Ba2WO5 (space group Pnma), Rb substituting for Ba (site 1 of 2), 1 in 8 by DD-r²SCANH → calculated max. energy gap near EF 3.539 eV, calculated HOMO-LUMO gap 0.895 eV, net μ_spin per cell 1 μ_B, maximum local spin moment 0.345 μ_B [experiment: undoped Ba2WO5 (Pnma): band gap 3.9 eV (powder, UV-vis diffuse reflectance)]
magnesium ferrite (space group P2/m, monoclinic) by PBEsol+DMFT → maximum PM-phase persistent d-shell moment 4.621 μ_B, largest equal-time local magnetic moment of any d shell 4.656 μ_B
AsPt2Sb3Sr2 (space group Amm2, orthorhombic) by PET-OMat-S (machine-learned potential) → G_VRH 19.48 GPa, Young's modulus (Voigt–Reuss–Hill average) 53.02 GPa, Γ-point frequency of the computational cell's topmost phonon branch 174.1 1/cm, Poisson's ratio (Voigt–Reuss–Hill average) 0.361, vL (polycrystal) 3.352 km/s, aggregate shear-wave velocity VS 1.564 km/s
Cu2Sc2Sn (space group P4/mbm, tetragonal) by PET-MAD-S 1.6 (machine-learned potential) → heat of formation -0.47 eV per atom
Ba5AuAg4 (space group P4/mmm), (110) surface, 5.6 Å film by PET-MAD-S 1.6 (machine-learned potential) → surface energy σ 0.44 J/m²
lead(II) titanate(010) surface (space group C2/m, monoclinic), thickness t = 3.8 Å by DFT (LDA) → calculated smallest valence-to-conduction band gap at the same k-point 2.942 eV
O9Ti5 (space group P-1, triclinic), substitutional manganese on the titanium site (MnTi) (site 1 of 6), 1 in every 10 substituted by DFT-HSE06 (remark: doubtful: it includes the strain energy of another functional's geometry) → substitutional energy 2.21 eV
Co2IrW(001) surface (space group Cmcm, orthorhombic), thickness t = 8.3 Å by DFT-PBEsol → work function 5.33 eV